{"formula": "YPS", "sg": "Pnma", "xc": "HSE06 hybrid DFT", "calculated energy gap [eV]": 0.88}
{"formula": "AlAs3CdSi", "sg": "P2_1", "xc": "r2SCAN meta-GGA", "magnetic moment per atom [μB/atom]": 0.00}
{"formula": "Cs3SiTe4Tl", "sg": "P-43n", "case": "(210) facet", "xc": "r2SCAN+rVV10", "remark": "perhaps lowered by a distortion", "specific surface energy [J m-2]": 0.27}
{"formula": "Ca3O4Y", "sg": "Pm-3m", "xc": "r2SCAN meta-GGA", "plasma energy (minimum over polarisation directions) [eV]": 4.13, "Ep,mid/Ep,max of the three principal plasma energies": 1, "solar absorptance of a flat surface [%]": 43, "T_vis (daylight, 10 nm thick film) [%]": 95, "localized surface plasmon resonance quality factor −ε1/ε2 at 633 nm": 2.19, "reflectance (633 nm) [%]": 66}
{"formula": "SiZr2", "sg": "I4/mcm", "xc": "DFT (PBEsol)", "atomic volume [A^3/atom]": 18.9, "lab value": "volume = 19.39 Å³/atom (diffraction)"}
{"formula": "B4N2O3", "sg": "P1", "xc": "r2SCAN+rVV10", "atomic volume [A^3/atom]": 9.2}
{"formula": "Hg3S4Zn", "sg": "I-42m", "xc": "r2SCAN+rVV10", "atomic volume [A^3/atom]": 23.8}
{"formula": "AgBaCuSiTe4", "sg": "I-4", "xc": "r2SCAN meta-GGA", "formation energy from the elements [eV per atom]": -0.60}
{"formula": "As4CdZn", "sg": "F222", "xc": "r2SCAN+rVV10", "formation energy from the elements [eV per atom]": -0.14}
{"formula": "HfTi2", "sg": "P6/mmm", "xc": "r2SCAN meta-GGA", "largest atom-resolved magnetic moment [Bohr magnetons]": 0.71, "saturation magnetisation μ_0M_s [T]": 0.00, "absolute value of the spin polarization at EF [%]": 0.00, "energy of the lowest non-ferromagnetic order relative to the ferromagnetic state [meV per magnetic atom]": -15}
{"formula": "Rh2MoO6", "sg": "P42/mnm", "xc": "r2SCANh", "atomic volume [A^3/atom]": 10.6, "lab value": "volume = 10.68 Å³/atom (diffraction)"}
{"formula": "rhombohedral HgO3Ti", "sg": "R3c", "xc": "r2SCANh", "calculated energy gap [eV]": 2.65}
{"formula": "BaBiO2I", "sg": "Pnma", "xc": "HSE06+D3", "formation energy from the elements [eV per atom]": -1.95}
{"formula": "Y4SbTe3", "sg": "Pm-3m", "xc": "r2SCAN+rVV10", "net transport spin polarization along the majority-spin direction [%]": 0.00, "Fermi velocity (RMS average) [10⁵ m/s]": 7.58, "ħω_p (minimum over directions) [eV]": 4.97, "product of bulk resistivity and electron mean free path [10⁻¹⁶ Ω m²]": 15.6, "minimum ρλ over the transport axes [10⁻¹⁶ Ω m²]": 15.6, "product of bulk resistivity and mean free path along the least favourable axis [10⁻¹⁶ Ω m²]": 15.6}
{"formula": "chalcopyrite As2SnZn", "sg": "I-42d", "xc": "HSE06 hybrid DFT", "calculated smallest direct gap [eV]": 0.67, "crystal density [g/cm³]": 5.44, "energy above the lowest-energy combination of other phases [meV per atom]": -84, "lab value": "band gap = 0.7 eV, density = 5.53 g/cm³ (298 K, pycnometry)"}
{"formula": "CuHfZr", "sg": "Fmmm", "xc": "r2SCAN meta-GGA", "formation energy from the elements [eV per atom]": -0.11}
{"formula": "N3Sc2Ta", "sg": "C2/m", "xc": "r2SCAN meta-GGA", "magnetic moment per atom [μB/atom]": 0.00}
{"formula": "CdIn2SiP4", "sg": "I-42m", "case": "carriers: electrons", "xc": "PBEsol, with HSE06's band energies", "acoustic phonon contribution to electron resistivity (to the nearest 5%) [%]": 5, "n-type density-of-states effective mass from HSE06 bands [m_0]": 0.15}
{"formula": "BeS2", "sg": "Pa-3", "xc": "r2SCAN meta-GGA", "atomic volume [A^3/atom]": 14.2}
{"formula": "AlAuSiTe4", "sg": "I-4", "xc": "HSE06+D3", "formation energy from the elements [eV per atom]": -0.19}
{"formula": "BaGe2Te5", "sg": "Fd-3m", "xc": "r2SCAN+rVV10", "shear modulus G [GPa]": 12, "E [GPa]": 30}
{"formula": "MgNaO9Re2Sr2", "sg": "P4/mmm", "xc": "r2SCAN meta-GGA", "crystal density [g/cm³]": 6.75, "energy above the lowest-energy combination of other phases [meV per atom]": 107, "E_coh per atom [eV per atom]": 5.47, "total DOS at the Fermi energy [per eV per atom]": 0.21}
{"formula": "CaInZn10", "sg": "I4_1/amd", "xc": "r2SCAN meta-GGA", "r2SCAN logarithmically averaged phonon energy ħω_log [meV]": 13.0, "twice the first moment of the Eliashberg function α²F(ω) in r2SCAN [meV²]": 75}
{"formula": "AsBi", "sg": "Pnma", "xc": "r2SCAN meta-GGA", "magnetic moment per atom [μB/atom]": 0.00}
{"formula": "AlN2SiTi4", "sg": "Pmmn", "xc": "r2SCAN meta-GGA", "magnetic moment per atom [μB/atom]": 0.00}
{"formula": "K2Se3", "sg": "Aea2", "xc": "HSE06 hybrid DFT", "calculated energy gap [eV]": 1.58}
{"formula": "GdLuO3", "sg": "R3c", "xc": "HSE06 hybrid DFT", "calculated energy gap [eV]": 5.75}
{"formula": "PbTe", "sg": "Cmcm", "xc": "rev-vdW-DF2", "crystal density [g/cm³]": 8.17, "energy above the lowest-energy combination of other phases [meV per atom]": 50, "lab value": "PbTe (altaite, Fm-3m): density = 8.16 g/cm³ (293 K)"}
{"formula": "BiTh3Te2", "sg": "P4/mmm", "case": "spin-orbit: if heavy", "xc": "Ziman's formula (on r2SCAN's electron-phonon coupling, with PBEsol's spin-orbit correction)", "phonon-limited TCR at room temperature (r2SCAN, including any SOC correction) [% per K]": 0.343}
{"formula": "Bi8Te3", "sg": "R-3m", "xc": "HSE06 with spin-orbit coupling", "HSE06 band gap including spin–orbit coupling [eV]": 0.00, "topological energy gap from the HSE06 hybrid functional [eV]": 0.00}
{"formula": "CdInO4Sc", "sg": "Pnma", "xc": "r2SCAN meta-GGA", "crystal density [g/cm³]": 6.57, "energy above the lowest-energy combination of other phases [meV per atom]": 76, "E_coh per atom [eV per atom]": 5.02}
{"formula": "MnO6Ti2", "sg": "P4_2/mnm", "xc": "r2SCAN+U", "compression modulus [GPa]": 236}